First-principles data

HfTe2, sheet by MS2 => DOS near E_F (about ±0.2 eV) 0.271 states/eV per atom
MgZnO2 in P3m1 by LDA => length of lattice vector a 3.230 Å, lattice parameter c 20.30 Å, ρ 4.406 g/cm3, average distance from each atom to its closest neighbor 1.951 Å
Ag1 Au2 In1 Sn4 in P2/m, #10, same cell size and shape as Au2CuInSn4 by PBEsol => DOS near E_F (about ±0.2 eV) 0.411 states/eV per atom
wurtzite SiC, starting prototype: wurtzite by LDA => E − E(P63mc, form 1) 3.00 meV atom⁻¹
Ni3 Pd1 Si4 in Pm, #6, under uniaxial strain of -0.5% in the [100] direction by PBE => volume per atom 12.9 Å³ per atom
Ba1 Nb2 O6 Ta1 in Cm, #8 by PBE => enthalpy of formation -2.28 eV/atom
O1 Se1 Ta1 in Cmmm, #65 by PBE => enthalpy of formation -1.46 eV/atom
ordered In0.5Al0.5Sb in Cm, #8, under uniaxial strain of +1% in the [001] direction by PBEsol => conduction-band effective mass 0.04 m_0
S1 Se3 Sn1 Ti1, two-dimensional (2D) nanosheet, uniaxial ε = -1% along the shortest lattice translation by PBE => calculated E_gap 0.00 eV
KFe3Al8O17 in Cm by r2SCAN => magnetization M 0.17 Bohr magnetons per atom
B2NP in P-3m1, at 3 GPa by r²SCAN+rVV10 => DOS near E_F (about ±0.2 eV) 0.088 states/eV per atom
Hg2ZnTe3 in Imm2, -0.75% uniaxial strain along [100] by PBE => volume per atom 34.1 Å³ per atom
Al3 N6 Sc2 Y1 in Cm, #8 by PBEsol => conduction-band effective mass 0.33 m_0
Ge2 Pd1 Pt3 Si2 in Pm, #6, under uniaxial strain of +1.6% in the [001] direction by LDA => DOS near E_F (about ±0.2 eV) 0.269 states/eV per atom
ordered Si0.75Ge0.25O2 in R-3, #148, biaxially strained by +1.5% in the (0001) plane by rigid-ion Morse (force field) => E(ε) − E(0) 3.696 meV atom⁻¹, avg. in-plane stress (+ = tension) 4.607 GPa
Br1 K1 Ni2 P1 in I4mm, #107 by TPSS => DOS near E_F (about ±0.2 eV) 0.690 states/eV per atom
HfWMo2N4 in P3m1, at 2.5 GPa by PBEsol => DOS near E_F (about ±0.2 eV) 0.353 states/eV per atom
N1 Zr1 in P-6m2, #187 by MACE-MPA-0 (machine-learned potential) => volume per atom 12.4 Å³ per atom [measured: N1 Zr1 (Fm-3m): volume = 11.99 Å³/atom (diffraction)]
S2 Zr1 in P-3m1, #164 by PBE+D3(BJ) => bulk modulus B 39 GPa [measured: bulk modulus = 32.7 GPa (powder, synchrotron XRD without pressure medium)]
Al2 Li1 in Fm-3m, #225 by r2SCAN => ρ 1.920 g/cm3, average distance from each atom to its closest neighbor 2.576 Å, length of lattice vector a 5.950 Å, mean Li-site bond distance (CN = 8) 2.576 Å
Ba1 N2 Si1 in P3m1, #156, same cell size and shape as PbSiN2 by r²SCAN+D3(BJ) => calculated lowest direct bandgap 1.013 eV [measured: unstrained Ba1 N2 Si1 (Cmce): optical gap = 4.1 eV (roughly, at an unstated temperature)]
ordered Mg0.375Zn0.625O in P3m1, #156, ordering with P3m1 symmetry, 12% of pairs unlike by rigid-ion Morse (force field) => total energy with respect to the P3m1 configuration with 25% unlike-atom pairs 0.129 meV atom⁻¹
Bi1 Fe2 O6 Ru1 in R3, #146, pressure: 5 GPa by PBE (remark: not the ground state) => magnetization M 0.82 Bohr magnetons per atom
ordered AlP0.5As0.5 in R3m, #160, ε_biax = +3% in the (0001) plane, all other strains zero by PBEsol (remark: without LO-TO splitting) => highest optical phonon frequency at Γ 396 cm⁻¹
PbGe4Se3Te2 in R3m by LDA => volume per atom 24.1 Å³ per atom
Ba2 Nb1 O6 Ti1 in P4/mmm, #123 by PBEsol => length of lattice vector a 5.686 Å, lattice parameter c 4.033 Å, ρ 6.513 g/cm3, average distance from each atom to its closest neighbor 2.177 Å, minimum distance from Ti to its nearest neighbors 2.007 Å, longest center-to-vertex distance in the Ti coordination polyhedron 2.016 Å
Bi2CoAlO6 in Pmm2, -0.8% biaxial strain in the (001) plane by rev-vdW-DF2 (remark: not the ground state) => volume per atom 12.6 Å³ per atom
Hf1 O8 Si3 in P3m1, #156 by PBEsol => enthalpy of formation -2.94 eV/atom
Al3 Mn1 in Pm-3m, #221 by PBEsol => bulk modulus B 119 GPa
CdHgZn2S4 in P3m1 by MACE-MPA-0 (machine-learned potential) => bulk modulus B 56 GPa
Se8 Si1 Ti3 in C2/m, #12 by PBEsol => volume per atom 20.6 Å³ per atom
ordered Hf0.5Zr0.5O2 in Pc, #7 by HSE06@PBE => calculated E_gap 5.70 eV